Calculated properties

compound; space group; case; functional; remark; result; measured
BaIn2; P4/nmm; -4.5% uniaxial strain along [110]; PET-OMAD-S (machine-learned potential); -; volume 32 Å³/atom; -
GeTiO4; Cmmm; -; DFT (PBE); -; formation energy -2.3 eV/atom; -
EuCo₁₂B₆; No. 166; -; PBE+U; -; formation energy -0.3 eV/atom; -
LaIr₃GeSi; No. 194; -; PET-OMat-S (machine-learned potential); -; bulk modulus 184 GPa; -
Ge3Sn3N8; Pm; -; mBJ; doubtful; hole mass (harmonic mean over directions) 2.736 m_e; -
MnCoSn₂; No. 225; -; WC; not the ground state; net magnetic moment 0.7 μB/atom; -
WMoSe₂Te₂; -; 2D form; DFT (PBE); doubtful; work function 4.3 eV; -
wurtzite AlSb; -; -0.75% [0001] uniaxial strain; r²SCAN+D3(BJ); -; "energy relative to the unstrained cell 0.659 meV/atom; uniaxial stress, positive in tension -0.842 GPa"; -
GePb₃C₃Sn; No. 25; -1.5% [100] uniaxial strain; r2SCAN meta-GGA; -; volume 21 Å³/atom; -
ε-InSe; -; -2.4% (0001) biaxial strain; PBE+D3(BJ); -; lowest optical phonon at the zone centre (negative if imaginary) 16.76 cm⁻¹; -
Na2MgSn; P63/mmc; -; MACE-MPA-0 (machine-learned potential); -; formation energy -0.2 eV/atom; -
TiN; -; -; DFT-LDA; without LO-TO splitting; highest zone-center phonon frequency 553 cm-1; -
PbZrO3; P4mm; -; DFT-LDA; -; hole mass (harmonic mean over directions) 0.526 m_e; -
BaFCl; No. 129; -; DFT-LDA; -; "shear modulus (Hill average) 22.31 GPa; Young's modulus (Hill average) 59.06 GPa; elastic constant C11 87.89 GPa; elastic constant C12 32.98 GPa; elastic constant C13 45.89 GPa"; C11 = 71.9 GPa (sound velocities), C12 = 28.2 GPa (sound velocities), C13 = 31.9 GPa (sound velocities)
Ni₂SiGe; No. 26; -0.75% [010] uniaxial strain; MACE-MPA-0 (machine-learned potential); -; "energy relative to the unstrained cell 0.238 meV/atom; uniaxial stress, positive in tension -0.776 GPa"; -
Y₂In₃GaAs₆; No. 25; 4 GPa; DFT (PBEsol); -; "lattice constant a 3.989 Å; lattice constant b 5.430 Å; lattice constant c 11.81 Å; density 6.759 g/cm³; mean distance to the nearest neighbour 2.746 Å; mean distance from the As site to its 6 nearest neighbours 2.803 Å"; -